Simulation summary

tetragonal W₄TaGeSi₉ (space group No. 107), -1% biaxial strain in the (001) plane by DFT-PBE → atomic volume 14 Å³/atom
trigonal Zn₄TeSSe₂ (space group No. 156), +2% biaxial strain in the (0001) plane by PET-OMAD-S (machine-learned potential) → atomic volume 24 Å³/atom
orthorhombic WCdSr₂O₆ (space group No. 59) by DFT-PBEsol → atomic volume 14 Å³/atom
rutile HfO₂ (space group No. 136) by PW91 → atomic volume 13 Å³/atom; vs measured: HfO2 (P21/c): volume = 11.53 Å³/atom (diffraction)
hexagonal GeS (space group No. 194) by PET-MAD-S 1.6 (machine-learned potential) → atomic volume 20 Å³/atom; vs measured: GeS (Pnma): volume = 20.54 Å³/atom (diffraction)
orthorhombic Hg₂GeSe₄ (space group No. 42) by DFT (LDA) → atomic volume 27 Å³/atom; vs measured: Hg2GeSe4 (I-4): volume = 25.93 Å³/atom (diffraction)
monoclinic Nb₃TaC₂N₂ (space group No. 12) by SevenNet-0 (machine-learned potential) → atomic volume 11 Å³/atom
cubic NiMoWTa (space group No. 216) by EAM (force field) → atomic volume 15 Å³/atom
trigonal ReMo₃S₄Se₄ (space group No. 156), -1.5% biaxial strain in the (0001) plane by PBE+D3(BJ) → atomic volume 18 Å³/atom
IrPt3Si4 (space group Pm) by DFT-PBEsol → atomic volume 15 Å³/atom
monoclinic PdTeSe (space group No. 12), +1.5% uniaxial strain along [010] by DFT-PBE → atomic volume 23 Å³/atom
HfZr2TiSe8 (space group R3m) by revTPSS → atomic volume 21 Å³/atom
SnTiS4 (space group P-3m1) by DFT (LDA) → atomic volume 20 Å³/atom
cubic ordered InSb₀.₂₅P₀.₇₅ (space group No. 215), +1.6% biaxial strain in the (001) plane by GFN1-xTB (tight binding) → atomic volume 28 Å³/atom
cubic TiO₂ (space group No. 227) by SevenNet-l3i5 (machine-learned potential) → atomic volume 25 Å³/atom; vs measured: TiO2 (P42/mnm): volume = 10.39 Å³/atom (300 K, diffraction)
wurtzite InN (space group P63mc), at 1.5 GPa by PBE+D3 → atomic volume 16 Å³/atom; vs measured: InN (P63mc) at ambient pressure: volume = 15.39 Å³/atom (diffraction)
orthorhombic TiHfSn₂O₆ (space group No. 38) by DFT (r2SCAN) → atomic volume 13 Å³/atom
TiHfC2 (space group P3m1) by SevenNet-l3i5 (machine-learned potential) → atomic volume 14 Å³/atom
monoclinic ordered CdS₀.₅Se₀.₅ (space group No. 5) by DFT (r2SCAN) → atomic volume 27 Å³/atom
monoclinic H₄CoO₂BrCl (space group No. 8), spins alternating (001) planes by DFT-PBE → atomic volume 14 Å³/atom
tetragonal Sn₃ZrO₆ (space group No. 123) by DFT (LDA) → atomic volume 14 Å³/atom
hexagonal ordered CaSe₀.₅Te₀.₅ (space group No. 187) by DFT (LDA) → atomic volume 28 Å³/atom
tetragonal TaP (space group No. 109) by DFT-PBE → atomic volume 16 Å³/atom
monoclinic ScVLi₂O₄ (space group No. 10) by DFT-PBE → atomic volume 10 Å³/atom